Calculated properties

formula  space group  case  measured  functional  remark  volume [Å³/atom]
Fe2Mn  I4/mmm  -4.5% uniaxial strain along [110]  -  LAK  doubtful  14.0
FePtNi2  Pmm2  -4.5% biaxial strain in the (001) plane  -  EAM (force field)  -  11.4
Hf3ZrO8  Cmmm  -  -  DFT (PBE)  -  10.9
Al4TeSe2S  P3m1  -  -  MACE-MPA-0+D3(BJ) (machine-learned potential)  -  25.2
TiSiO4  F222  -  -  rigid-ion Morse (force field)  -  16.3
TaVS5  Pm  -  -  PET-MAD-S 1.6 (machine-learned potential)  -  20.9
TiWGe  P-62m  -  -  DFT (PBEsol)  -  15.5
Pb5S3Te2  I4/mmm  +1.5% biaxial strain in the (110) plane  -  DFT (LDA)  -  29.0
HfZrN2  C2/m  -2.4% uniaxial strain along [010]  -  CHGNet 0.3.0 (machine-learned potential)  -  11.9
Y2SrTiO6  R32  at 8 GPa  -  MACE-MPA-0 (machine-learned potential)  -  14.2
Sc3SbTe6  R3m  -  -  rev-vdW-DF2  -  30.4
W3MoO12  P4mm  -  -  vdW-DF-C09  -  13.9
Mo3ReTe8  Pmm2  -  -  optB88-vdW  -  27.2
Mg2LaTaO6  R-3  -  -  MACE-MPA-0 (machine-learned potential)  -  13.2
NiAg2Cu4  I4mm  -4.5% biaxial strain in the (001) plane  -  vdW-DF-C09  -  12.6
Co3NiGeSi3  Pm  -  -  DFT (r2SCAN)  -  11.9
Ta3Nb2C5  C2/m  +2% biaxial strain in the (001) plane  -  DFT (PBEsol)  -  11.3
BaSO3  P2_1/m  -  -  PET-OMat-S (machine-learned potential)  -  17.2
Hf4N3  I4/mmm  +0.75% uniaxial strain along [001]  -  PET-OMat-S (machine-learned potential)  -  13.3
SnHf3O8  P3m1  +1% biaxial strain in the (0001) plane  -  CHGNet 0.3.0+D3(BJ) (machine-learned potential)  -  30.1
CuRu2P2I2  F-43m  +1% uniaxial strain along [111]  -  PET-MAD-S 1.6 (machine-learned potential)  -  22.1
PbAl2TiO6  Imm2  -  -  DFT (PBE)  -  10.6
monoclinic ZrO2  P2_1/c  -2.25% biaxial strain in the (010) plane  unstrained ZrO2 (P21/c): volume = 11.73 Å³/atom (298 K, diffraction)  DFT (LDA)  -  10.9
MgZnO2  Cm  -2% uniaxial strain along [100]  -  rigid-ion Morse (force field)  -  11.8